DFT results

When unstrained Pt3In (Cu3Au type, Pm-3m) is measured, the band gap is 0 eV (a metal, no gap). According to HSE06, Cu3Au-type Pt3In (+1.6% isotropic strain within the (111) plane) has a theoretical band gap of 0.00 eV. At the rev-vdW-DF2 level, orthorhombic La3Al2 [Immm, No. 71] (using the La3In2 cell parameters) shows a density of states within about 0.2 eV of the Fermi energy of 0.987 states/eV per atom. According to optB88-vdW, cubic NiF3 [Pm-3m, No. 221] (using the TiF3 cell parameters) (remark: doubtful) has a density of states within about 0.2 eV of the Fermi energy of 1.497 states/eV per atom and a highest spin magnetic moment among all atomic sites of 1.197 Bohr magnetons. According to LDA, Mg2RuGa3 [R-3m] (-3% biaxial strain in the (0001) plane) has a density of states within about 0.2 eV of the Fermi energy of 0.364 states/eV per atom. At the HSE06+D3 level, cubic SiH4 [I-43m, No. 217] shows a theoretical band gap of 8.26 eV. At the PET-OMat-S (machine-learned potential) level, trigonal SrPbCu2As2 [P-3m1, No. 164] shows a volume of 22.3 A^3/atom. At the HSE06+D3 level, rhombohedral Rb2HfI6 [R-3, No. 148] (remark: without LO-TO splitting) shows a highest-frequency Γ mode without LO–TO splitting of 151 1/cm. At the PBEsol level, tetragonal LiCuIn2Te4 [I-42m, No. 121] shows an enthalpy of formation of -0.39 eV/atom. According to r²SCAN+D3(BJ), trigonal ZrSn3SSe7 [P3m1, No. 156] (remark: without LO-TO splitting) has a highest-frequency Γ mode without LO–TO splitting of 318 1/cm. At the PET-OMat-S (machine-learned potential) level, Hg3Zn3Se3STe2 [Cm] shows an incompressibility of 44 GPa. According to r2SCAN, monoclinic La6SbAs2Te3 [C2/m, No. 12] has a volume of 32.8 A^3/atom. At the PBEsol level, tetragonal AlAs [P4_2/mnm, No. 136] (-3.6% strain along [110], no Poisson relaxation) shows an E(ε) − E(0) of 9.347 meV atom⁻¹ and an applied uniaxial stress (σ > 0 for tension) of -3.445 GPa. At the HSE06 level, tetragonal Cd2SnPbAs4 [I-42m, No. 121] shows a volume of 29.1 A^3/atom. At the PBEsol level, Ga5B3As8 [R3m] (remark: without LO-TO splitting) shows a highest-frequency Γ mode without LO–TO splitting of 631 1/cm. According to PBEsol, cubic NaCdAs [F-43m, No. 216] has a longitudinal sound speed in the polycrystalline material of 3.944 km/s, a polycrystalline transverse sound velocity of 2.245 km/s and a Debye temperature from elastic constants of 261.0 K. When ZnSe (F-43m) is measured, the electron mobility is 600 cm²/(V s) (295 K) and the hole mobility is 28 cm²/(V s) (298 K). When ZnSe (phase not stated) is measured, the electron mobility is 530 cm²/(V s) (300 K, zincblende and wurtzite not distinguished). When ZnSe (zincblende, F-43m) is measured, the electron mobility is 530 cm²/(V s) (298 K) and the hole mobility is 28 cm²/(V s) (300 K, intrinsic). At the PBEsol on HSE06 bands + SOC level, wurtzite ZnSe [P6_3mc, No. 186] shows a directionally averaged electron mobility at 300 K of 731.9 cm²/Vs, a basal-plane component of the electron mobility tensor at 300 K of 708.1 cm²/Vs, an electron mobility parallel to c at 300 K of 779.3 cm²/Vs, a 300 K hole mobility μ_p, avg. over crystal directions of 62.05 cm²/Vs, a 300 K ab-plane hole mobility μ_h of 72.19 cm²/Vs and a hole mobility along the c axis at 300 K of 41.76 cm²/Vs. According to r2SCAN, Ba2OTe [P4/nmm] (+4.5% shear strain between [001] and [100]) has a static dielectric constant of 15.9. At the LDA level, trigonal CaMn2As2 [P-3m1, No. 164] (remark: not the ground state) shows a magnetization M of 0.91 μB/atom. At the r²SCAN+D3(BJ) level, monoclinic Sr2H4Se3S [Cm, No. 8] shows a volume of 23.7 A^3/atom. Measurements on unstrained Fe3Ge (Pm-3m) find an ordered moment of 2.2 μB (for Fe, by magnetisation measurements). According to WC, cubic Fe3Ge [Fm-3m, No. 225] (uniaxially strained by -1.2% along [111]) has a density of states within about 0.2 eV of the Fermi energy of 0.839 states/eV per atom, an avg. Fermi velocity v_F of 3.317 10⁵ m/s, a spin polarization P close to the Fermi level of -25.44 % and a highest spin magnetic moment among all atomic sites of 2.525 Bohr magnetons. According to HSE06, tetragonal AgAuGa2Se4 [I-4, No. 82] has an enthalpy of formation of -0.50 eV/atom. According to r2SCAN, rhombohedral B2AsSb [R3m, No. 160] has a volume of 16.0 A^3/atom. At the PBEsol level, Rh3Pd3Zn3InGa2 [Cmm2] shows a volume of 14.1 A^3/atom. At the HSE06 level, CdGaAlSeS2Te [P1] (on the lattice of MgGaAlSeS2Te) shows a theoretical E_g (direct) of 2.608 eV. When unstrained NiMn (Pm-3m) is measured, the volume is 13.23 Å³/atom (diffraction). At the HISS level, B2 NiMn [Pm-3m] (+1.5% uniaxial strain along [111]) shows a volume of 13.1 A^3/atom. At the r2SCAN level, tetragonal Ti3Cu4 [I4/mmm, No. 139] (uniaxially strained by +0.5% along [001]) (remark: without LO-TO splitting) shows a highest-frequency Γ mode without LO–TO splitting of 321 1/cm. According to r²SCAN-L, tetragonal RhCu2Ga [P4/mmm, No. 123] has an enthalpy of formation of -0.30 eV/atom. At the LDA (VWN) level, trigonal SnPbS2 [P-3m1, No. 164] shows a density of states within about 0.4 eV of the Fermi energy of 0.117 states/eV per atom. According to r²SCAN+D3(BJ), tetragonal Nb4Si3GeS4 [I-42m, No. 121] (using the Nb4Si3GeSe4 cell parameters) has a density of states within about 0.4 eV of the Fermi energy of 0.383 states/eV per atom. According to MS-PBEl, YZrZnCd [I4/mmm] has a volume of 22.2 A^3/atom. According to PBEsol, rhombohedral Cr2MoRu [R-3m, No. 166] has an incompressibility of 288 GPa. According to HISS, L12 AuPd3 [Pm-3m, No. 221] has a theoretical band gap of 0.00 eV.